CaFe2O4-type strontium yttrate by a learned potential, quasi-harmonic to first order, on a structure that the potential relaxed and DFT didn't => mean linear thermal expansivity at 300 K calculated with a machine-learned force field (MLFF) 8.9 ppm/°C, mean αL (ML potential, 300–1000 K) 10.0 ppm/°C, Grüneisen parameter γ at 300 K (MLIP) 1.38, thermal pressure coefficient at 300 K from a machine-learning potential 3.26 MPa/K, linear thermal expansion coefficient along the a axis at 300 K from a machine-learning potential 13.5 ppm/°C, MLIP-predicted axial thermal expansion coefficient αb at 300 K 8.2 ppm/°C [expt.: linear thermal expansion coefficient 10.7 10⁻⁶/K (CaFe2O4 type, orthorhombic, ceramic, 300 to 1773 K, differential dilatometer), linear thermal expansion coefficient 10.7 10⁻⁶/K (polycrystal, 99% dense, 300 to 1773 K, dilatometry)]
ordered Mg0.6Cd0.4Te [R3m, No. 160] by r²SCAN+rVV10 => ΔEf -0.82 eV per atom
CaGe2O5 [Pbam, No. 55], start: r²SCAN by G0W0@r²SCAN => smallest vertical quasi-particle gap at the G₀W₀ level with an r²SCAN reference 5.86 eV, energy difference between the lowest direct and fundamental quasiparticle gaps (G₀W₀, r²SCAN starting point) 0.00 eV
Th(SeO3)(SeO4) [P21/c, No. 14] by an optimally tuned hybrid with spin-orbit coupling => calculated band gap Eg 7.10 eV
ordered Mg0.5Cd0.25Zn0.25Se [I-42m, No. 121] by HSE06 => position of the strongest Raman peak above 50 cm⁻¹ (HSE06) 67 1/cm, absolute Raman efficiency of the dominant line above 50 cm⁻¹ at the HSE06 level 129.1 10⁻⁹ per cm and steradian, HSE06 Raman efficiency summed over all non-longitudinal modes above 50 cm⁻¹ 253.3 10⁻⁹ per cm and steradian, area of the dominant Raman line normalised to that of the whole spectrum, from the HSE06 hybrid functional 51 %, maximum phonon frequency ω_max at Γ (HSE06, no NAC) 291 1/cm
low-pressure magnesium boronitride, v_B[0] defect, B-rich conditions by r²SCAN => defect formation energy 5.91 eV
IrSb7Te16F48 [P1] by r²SCAN+rVV10 => atomic volume 18.4 Å3/atom
Zn2MnTa2O8 [C2/c, No. 15] by r²SCAN => ΔEf -2.50 eV per atom
BiW7(P2O7)8 [P-1, No. 2] by r²SCAN+U (remark: the magnetic order is undecided) => magnetization M 0.11 μB/atom
K6Si2O7 [P21/c] by r²SCAN => atomic volume 16.9 Å3/atom [expt.: volume 17.05 Å³/atom (diffraction)]
Ba2ZnTeO6 [Fm-3m, No. 225] by r²SCAN+rVV10 => bulk modulus K 138 GPa [expt.: Ba2ZnTeO6 (12-layer polytype, R-3m): bulk modulus 108 GPa (powder, synchrotron X-ray diffraction in a diamond anvil cell with neon)]
Hf8AsTe7Se32 [C2/m] by vdW-DF-cx => magnetization M 0.00 μB/atom
Mn2FePb3 [Cmmm], (110) surface by r²SCAN => surface energy σ 0.73 J m⁻²
AlB2-type zirconium boride, (0001) surface by r²SCAN (remark: on the Zr side of (0001), nearest to Zr) => H2 dissociation barrier starting from the gas-phase molecule at the r2SCAN level 0.164 eV, TS energy for H2 bond scission calculated with the r2SCAN meta-GGA 0.16 eV
Sc2CoSn6 [Cmmm, No. 65] by r²SCAN => atomic volume 22.3 Å3/atom
antiperovskite Ca3TlN, (111) surface by r²SCAN => WF 3.40 eV
ilmenite-type ZnSnO3 [R-3], neutral O vacancy, O-rich by HSE06 => defect formation energy 3.96 eV
Ba3Pt [Cmmm] by r²SCAN+rVV10 => ΔEf -0.48 eV per atom
Sc15RuGe32 [Cm, No. 8] by r²SCAN => atomic volume 18.2 Å3/atom
Pa2PtAl3 [P63/mmc, No. 194], (11-20) surface by r²SCAN => surface energy σ 1.67 J m⁻²
KCl (muriate of potash) by HSE06 => calculated minimum direct band gap 6.60 eV [expt.: band gap 8.1 eV (threshold of recombination-luminescence excitation)]
Ruddlesden-Popper Ba2PbO4 [I4/mmm] by derived from HSE06, and from the study of self-trapping (r²SCAN, with the carrier's self-interaction removed), with any spin-orbit correction => calculated band gap (including any spin-orbit correction) minus the self-trapped hole level depth 1.05 eV
MgZr3O [Cmcm, No. 63] by r²SCAN => magnetization M 0.00 μB/atom
Cu2InGaSe4 [I-4] by HSE06 => calculated minimum direct band gap 1.08 eV, calculated E_gap with SO coupling 1.00 eV
Y2Cu3Si [Pmm2, No. 25], (102) surface by r²SCAN (remark: on the Cu side of (102), with the saddle 0.05 eV below the gas) => H2 dissociation barrier starting from the gas-phase molecule at the r2SCAN level 0 eV
PrGa2Al2 [I4/mmm, No. 139] by r²SCAN => bulk modulus K 81 GPa
In3SiCN3 [Pm], (013) surface by r²SCAN => surface energy σ 1.64 J m⁻²
Ca3Ti2O7 [I4/mmm], (110) surface by band alignment in G0W0 (on r²SCAN's bands) (remark: about 1.2 eV less on a face of like energy; the crystal distorts in a learned potential) => IP (G0W0, most stable surface) 7.17 eV, EA (G0W0) 3.26 eV
Ni2TiSi [P63/mmc] by r²SCAN => ΔEf -0.70 eV per atom
Cu2HgSiTe2S2 [C2, No. 5], (100) surface by r²SCAN (remark: may be polar) => surface energy σ 0.81 J m⁻²
Hf15VO32 [P1, No. 1] by HSE06 => calculated band gap Eg 3.34 eV
CaNi5Sb3 [Cmcm] by r²SCAN => degree of elongation of the equilibrium particle shape 1.12, particle flatness (Wulff model) 1.02, fraction of the Wulff shape covered by the predominant {hkl} family 29 %, weighted surface energy of the Wulff shape 1.027 J m⁻², nanoparticle formation energy (size 5 nm) -0.194 eV per atom, Wadell sphericity of the Wulff polyhedron 0.95